Calculated properties

Task: estimate the PBE result for Fe2NiNO (I4mm, tetragonal) (biaxially strained by -0.8% in the (100) plane).
Answer: net spin moment 1.37 μB per atom

Q: What does PBE+D3(BJ) give for cadmium oxide (P6_3/mmc, hexagonal)?
A: The mean atomic volume is 18.4 Å^3/atom.
Measurements on CdO (Fm-3m) find a volume of 12.94 Å³/atom (diffraction).

Q: What does HSE06 give for Cd2BiAsSe6 (P31m, trigonal)?
A: The calculated VBM–CBM gap is 0.00 eV.

Q: What does PBE give for ordered Hf0.5Zr0.5Se2 (C2/m, monoclinic) (remark: doubtful: the gap is so narrow that the bands may be crossed or inverted)?
A: The calculated VBM–CBM gap is 0.12 eV.

Task: estimate the SevenNet-l3i5 (machine-learned potential) result for HfTi2N3 (P2/m).
Answer: mean atomic volume 10.4 Å^3/atom

Q: What does rev-vdW-DF2 give for Mn2Sb2Te5 (P-3m1, trigonal) (treated as non-magnetic)?
A: The electronic density of states near the Fermi level (within about 0.2 eV) is 0.950 states/eV per atom and the total energy relative to the ferromagnetically initialized calculation is 1008 meV per Mn atom.

Task: estimate the PBEsol result for Hf4CN3 (Pm-3m, cubic) (pressure: 7.5 GPa).
Answer: electronic density of states near the Fermi level (within about 0.2 eV) 0.254 states/eV per atom, elastic modulus C12 116.6 GPa and elastic modulus C44 156.6 GPa

Q: What does PBE+U give for MnZnO2 (P3m1, trigonal) (FM ordering)?
A: The electronic density of states near the Fermi level (within about 0.4 eV) is 0.036 states/eV per atom, the spin polarisation in the vicinity of the Fermi level is 73.74 % and the maximum local spin moment is 4.469 μ_B.

Q: What does PBEsol give for HfTi3CN (Amm2, orthorhombic)?
A: The E_form is -1.07 eV atom⁻¹.

Q: What does HSE06@PBE give for NaLiMg2F6 (Amm2) (+1% biaxial strain in the (100) plane)?
A: The calculated VBM–CBM gap is 9.31 eV.

Task: estimate the r²SCAN result for ordered Mg0.1Cd0.1Zn0.8Se (P3m1, trigonal) (biaxially strained by +1.5% in the (10-10) plane).
Answer: m_e* 0.13 mₑ

Task: estimate the r²SCAN result for ordered PbS0.5Se0.5 (P4/mmm, tetragonal) (biaxially strained by +2.4% in the (110) plane).
Answer: strain energy 12.78 meV/atom and mean in-plane stress σ_∥ (positive = tensile) 2.953 GPa

Q: What does PBE give for ordered InP0.5Sb0.5 (R3m, rhombohedral) (pressure: 1 GPa)?
A: The mean atomic volume is 30.6 Å^3/atom.

Q: What does PET-MAD-S 1.6 (machine-learned potential) give for rock-salt TaC (Fm-3m) (+2% uniaxial strain along [111])?
A: The mean atomic volume is 11.2 Å^3/atom.
Measurements on unstrained TaC (Fm-3m) find a volume of 11.04 Å³/atom (diffraction).

Task: estimate the r²SCAN result for TiSi2O6 (C222, orthorhombic) (remark: doubtful: it includes the strain energy of another functional's geometry).
Answer: E_form -3.08 eV atom⁻¹

Q: What does RPBE give for a free-standing 2D crystal of CrTaTe4?
A: The WF is 4.50 eV.

Q: What does HSEsol give for β-molybdenum disilicide (P6_222, hexagonal) (uniaxially strained by +2.4% along [1-100])?
A: The calculated direct band gap is 0.957 eV.

Task: estimate the LDA result for CoPb (Pm-3m, cubic).
Answer: net spin moment 0.39 μB per atom

Task: estimate the PBEsol result for Ni2GaSb (Pmn2_1, orthorhombic) (biaxially strained by +1.2% in the (001) plane).
Answer: mean atomic volume 14.8 Å^3/atom

Task: estimate the PET-OMat-S (machine-learned potential) result for Hf3ZrN4 (Imm2) (+1% uniaxial strain along [010]).
Answer: mean atomic volume 11.9 Å^3/atom

Q: What does PBE0@PBE give for scrutinyite-type tin dioxide?
A: The calculated direct band gap is 3.708 eV.
Experiment gives SnO2 (Pbcn) a band gap of 3.74 eV (film, optical transmission).

Q: What does GW (G0W0@LDA) give for InAl2Sb3 (P3m1)?
A: The calculated VBM–CBM gap is 0.79 eV.

Q: What does PBEsol give for Pb2HfSnO6 (I4mm, tetragonal) (using the Pb2TiSnO6 cell parameters)?
A: The calculated direct band gap is 2.617 eV.

Q: What does PET-OMAD-S (machine-learned potential) give for La2AgZnSb4 (P-4m2, tetragonal) (biaxially strained by -1% in the (001) plane)?
A: The mean atomic volume is 25.0 Å^3/atom.

Task: estimate the PBEsol result for ordered Si0.5Sn0.5 (Cm, monoclinic) (+3% (001) biaxial strain, out-of-plane dimension fixed).
Answer: mean in-plane stress σ_∥ (positive = tensile) 3.783 GPa

Task: estimate the GFN1-xTB (tight binding) result for tungsten sulfoselenide (P-3m1, trigonal) (uniaxially strained by +2.4% along [1-100]).
Answer: mean atomic volume 18.2 Å^3/atom

Task: estimate the vdW-DF-cx result for MgCu3O4 (P-43m) (at 8 GPa).
Answer: net spin moment 0.00 μB per atom

Task: estimate the r²SCAN result for GeSi5 (Pmma, orthorhombic) (uniaxially strained by -0.8% along [010]).
Answer: calculated direct band gap 0.806 eV

Task: estimate the HSE06 result for ordered TlAlS0.5Se1.5 (P3m1, trigonal) (uniaxially strained by -1.6% along [1-100]).
Answer: calculated direct band gap 1.316 eV

Q: What does PBEsol give for AgGaHf2O6 (P4/mmm)?
A: The calculated VBM–CBM gap is 0.00 eV.

Task: estimate the MACE-MPA-0 (machine-learned potential) result for Cu2MgSiS4 (P-3m1, trigonal).
Answer: E_form -0.38 eV atom⁻¹

Q: What does PBE give for MoPt2 (Immm, orthorhombic) (biaxially strained by +1.2% in the (001) plane)?
A: The electronic density of states near the Fermi level (within about 0.2 eV) is 0.668 states/eV per atom, the mean magnitude of the group velocity on the Fermi surface is 4.937 10⁵ m/s, the strain energy is 7.182 meV/atom and the mean in-plane stress σ_∥ (positive = tensile) is 6.206 GPa.